Computed values

At the DFT-LDA level, hexagonal close-packed Zr shows a volume of 22 Å³/atom. As measured, it has a volume of 23.28 Å³/atom (diffraction).

According to SevenNet-l3i5 (machine-learned potential), tetragonal Cl2 Mg1 Na4 Te2 in I4/mmm (uniaxial strain ε = -1.5% along [110]) has an energy relative to the unstrained cell of 0.532 meV/atom and a uniaxial stress, positive in tension of -0.434 GPa.

At the DFT-LDA level, Cr3AlN in Pm-3m shows a volume of 11 Å³/atom.

At the DFT (PBE) level, BaAgAs in P63/mmc (on the lattice of SrAgAs) shows a calculated band gap of 0.2 eV.

At the DFT (PBEsol) level, rock salt RbH in Fm-3m shows a calculated smallest direct gap of 2.687 eV. Measurements on RbH (Fm-3m) find an optical gap of 4.91 eV (at an unstated temperature, by optical transmission).

At the DFT (PBE) level, BSb in F-43m shows a mean electron mass of 0.33 m_e.

At the LDA (VWN) level, tetragonal Ba1 H1 I1 in P4/nmm shows a hole mass (harmonic mean over directions) of 0.658 m_e.

At the DFT (r2SCAN) level, epsilon-FeSi-type NiSi shows a volume of 11 Å³/atom. In experiments on NiSi (Pnma), the volume is 12.15 Å³/atom (diffraction).

According to WC, tetragonal Fe2 Ni9 Pt1 in P4/mmm has a density of states within about 0.4 eV of the Fermi level of 1.042 states/eV per atom, a spin polarisation near the Fermi level of -46.84 % and a largest spin moment on one atom of 2.766 μB.

At the HSE06@PBE level, orthorhombic O2 Pb1 Rb2 in P2₁2₁2₁ shows a calculated smallest direct gap of 3.605 eV.

According to MACE-MPA-0+D3(BJ) (machine-learned potential), orthorhombic Bi1 Ga2 N3 in Imm2 (remark: doubtful: the cell is unstable against strain in DFT) has a shear modulus (Hill average) of 41.73 GPa, a Young's modulus (Hill average) of 113.3 GPa, a Poisson's ratio (Hill average) of 0.358, a longitudinal speed of sound in a polycrystal of 4.915 km/s, a transverse speed of sound in a polycrystal of 2.311 km/s and an elastic Debye temperature of 322.6 K.

At the DFT (PBE) level, tetragonal As2 Eu1 Fe2 in I4/mmm shows a lattice constant a of 3.978 Å, a lattice constant c of 10.73 Å, a density of 8.091 g/cm³ and a mean distance to the nearest neighbour of 2.487 Å. As measured, it has a = 3.907, c = 12.114 Å (ThCr2Si2-type tetragonal, single crystal, powder x-ray diffraction).

At the CHGNet 0.3.0 (machine-learned potential) level, HgGaSn2O6 in R3 shows a volume of 13 Å³/atom.

At the r²SCAN+rVV10 level, hexagonal N1 Zr1 in P-6m2 shows a calculated band gap of 0.0 eV. Experimentally, N1 Zr1 (NaCl type, Fm-3m) has a band gap of 0 eV (a metal, no gap).

According to MACE-MPA-0 (machine-learned potential), α-Si₃N₄ in P31c (-1.5% isotropic strain within the (0001) plane) has a volume of 10 Å³/atom. Experiment gives unstrained Si3N4 (P31c) a volume of 10.49 Å³/atom (diffraction).

According to DFT (PBE), tetragonal C2 Ge1 Mn6 Pb1 in P4/mmm has a density of 8.993 g/cm³, a mean distance to the nearest neighbour of 2.090 Å, a lattice constant a of 3.858 Å, a lattice constant c of 7.857 Å and a mean distance from the Pb site to its 12 nearest neighbours of 2.841 Å.